Simulation summary

α-CsCl [Pm-3m], +1.5% biaxial strain in the (001) plane, other dimensions held
functional: LDA
remark: without LO-TO splitting
ω_max(Γ): 103 cm-1
observed: CsCl (Pm-3m): highest zone-centre phonon 101 cm⁻¹ (film, far-infrared transmission)

GeO₂ [C2/c, #15], +1.6% (001) biaxial strain
functional: PBE0@PBE
calculated minimum vertical band gap: 5.942 eV
observed: unstrained GeO2 (rutile, P42/mnm): band gap 4.68 eV (10 K, optical absorption)

Si₇C [P3m1, #156]
functional: r²SCAN
DOS within ~0.2 eV of EF: 0.064 states/eV per atom

InB₅N₆ [P6̄2m, #189], external pressure of 2 GPa
functional: HSE06@PBE
calculated band-gap energy: 3.36 eV

Ba₂ZrTiO₆ [P4/mmm, #123], external pressure of 4 GPa
functional: PBE
V/N: 13.7 Å³ per atom

MnNi₆Al [P4/mmm, #123]
functional: MACE-MPA-0 (machine-learned potential)
formation energy per atom: -0.27 eV/atom

PtPdTe₄ [C2/m, #12], +1.6% (001) biaxial strain
functional: PBEsol
a-axis lattice constant: 12.57 angstrom
b lattice parameter: 4.102 angstrom
lattice parameter c: 6.944 angstrom
ρ: 9.193 g/cm3
average nearest-neighbor distance: 2.696 angstrom
minimum distance from Pd to its nearest neighbors: 2.694 angstrom

wurtzite InN
functional: PET-OMAD-S (machine-learned potential)
lowest Γ-point phonon frequency excluding acoustic modes (imaginary reported as negative): 79.89 cm-1

In4GaYN6 [Cm]
functional: LDA
remark: doubtful
direction-averaged hole mass mh (harmonic mean): 1.814 m_0

Li₂AgSn [F4̄3m, #216]
functional: PET-OMat-S (machine-learned potential)
V/N: 17.9 Å³ per atom
observed: volume 17.58 Å³/atom (diffraction)

ordered Sn₀.₆₂₅Ge₀.₃₇₅O [Imm2, #44]
functional: r2SCAN+rVV10
average electron effective mass: 0.25 m_0

ordered PtGe₀.₅Si₀.₅ [P2₁/m, #11]
functional: PBE
ρ: 12.60 g/cm3
average nearest-neighbor distance: 2.463 angstrom
a-axis lattice constant: 5.742 angstrom
b lattice parameter: 3.673 angstrom
lattice parameter c: 6.133 angstrom
β (conventional cell): 90.27 deg

MgInAlO₄ [R3m, #160]
functional: PBEsol
formation energy per atom: -2.50 eV/atom

ScIn2GaN4 [P3m1], at 2.5 GPa
functional: rSCAN
calculated band-gap energy: 1.21 eV

PbAl₂TiO₆ [I4̄2m, #121], external pressure of 10 GPa
functional: PBE
V/N: 9.8 Å³ per atom

Ta2Cr3NbC6 [Pmmm], +0.75% uniaxial strain along [010]
functional: PET-OMat-S (machine-learned potential)
V/N: 10.4 Å³ per atom

CuAu-type In₀.₅Ga₀.₅P, +1.5% (001) biaxial strain
functional: HSE06@PBE
calculated band-gap energy: 1.40 eV
observed: unstrained In0.5Ga0.5P (alloy, F-43m): band gap 1.9 eV (295 K)

AlB₇N₈ [P6̄m2, #187]
functional: PBE+D3(BJ)
V/N: 9.7 Å³ per atom

ScInGa₂O₆ [P3m1, #156]
functional: HSEsol
calculated band-gap energy: 3.54 eV

CrReS4 [P2/m]
functional: PET-OMat-S (machine-learned potential)
GH: 82.72 GPa
E_VRH: 169.1 GPa

ScCu₂AlO₄ [P3̄m1, #164]
functional: GW (G0W0 from PBE)
calculated minimum vertical band gap: 3.522 eV

RbAuSe [Cmcm], +2.4% biaxial strain in the (100) plane
functional: r²SCAN
direction-averaged hole mass mh (harmonic mean): 0.820 m_0

H2TeO4 [P212121], on the lattice of H2SeO4
functional: r2SCAN+D3(BJ)
average nearest-neighbor distance: 1.334 angstrom
Te-site bond length averaged over the 4 nearest neighbours: 1.862 angstrom

Nb₃Ag [P2/m, #10]
functional: PET-OMAD-S (machine-learned potential)
lowest Γ-point phonon frequency excluding acoustic modes (imaginary reported as negative): 70.14 cm-1